DFT results

We ran PBE0@PBE on orthorhombic AlB₃N₂As₂ in Pmm2, #25 (remark: doubtful: the k-points may have missed a band edge, or a crossing of bands) and found that its computed Eg is 1.70 eV.

When monoclinic copper diphosphide in P2₁/c, #14 (+1.6% uniaxial strain along [010]) is calculated with GGA-PBEsol (remark: doubtful), the average high-frequency dielectric constant is 17.53 and the mean long-wavelength refractive index is 4.187. As measured, CuP2 (monoclinic, P21/c) has an electronic permittivity of 10.5 (film, 300 K, spectroscopic ellipsometry).

We ran MACE-MPA-0 (machine-learned potential) on B2 LaMg in Pm-3m, #221 and found that its volume per atom is 31.2 Å^3/atom. Experiment gives it a volume of 31.05 Å³/atom (diffraction).

When monoclinic AlGaMn₄B₄ in C2/m, #12 is calculated with GGA-PBE, the minimum first-shell distance around Ga is 2.333 Å and the maximum distance from Ga to its first-shell neighbors is 2.896 Å.

We ran GGA-PBE on rhombohedral BiNbLi₂O₆ in R-3, #148 (+4.5% biaxial strain in the (0001) plane) and found that its volume per atom is 12.0 Å^3/atom.

We ran PBE+U on rhombohedral InGdBa₃S₆ in R-3c, #167 and found that its volume per atom is 27.3 Å^3/atom. As measured, it has a volume of 26.42 Å³/atom (153 K, diffraction).

When trigonal ZnHg₂STe₂ in P3m1, #156 is calculated with Stillinger-Weber (force field), the G_VRH is 14.76 GPa, the Young's modulus (Voigt–Reuss–Hill average) is 40.50 GPa, the elastic stiffness constant C11 is 66.86 GPa, the elastic stiffness constant C12 is 42.13 GPa, the elastic stiffness constant C13 is 42.96 GPa and the elastic stiffness constant C33 is 89.31 GPa.

We ran MACE-MPA-0 (machine-learned potential) on AlBiO2Te in I4mm and found that its elastic stiffness constant C11 is 108.2 GPa, its elastic stiffness constant C12 is 75.17 GPa, its elastic stiffness constant C13 is 23.94 GPa, its elastic stiffness constant C33 is 40.72 GPa and its elastic stiffness constant C44 is -12.51 GPa.

We ran r2SCAN+rVV10 on hexagonal ReWTe₄ in P-6m2, #187 (at 4 GPa) and found that its volume per atom is 24.0 Å^3/atom.

We ran r2SCAN+D3(BJ) on hexagonal MoWSe₂Te₂ in P-6m2, #187 and found that its K0 is 47 GPa.

When a sheet of LaOCl is calculated with PET-MAD-S 1.6+D3(BJ) (machine-learned potential), the average in-plane Young's modulus Y2D is 91.23 N/m.

When tetragonal SnHfLaKO₆ in P4mm, #99 is calculated with MACE-MPA-0 (machine-learned potential), the volume per atom is 13.9 Å^3/atom.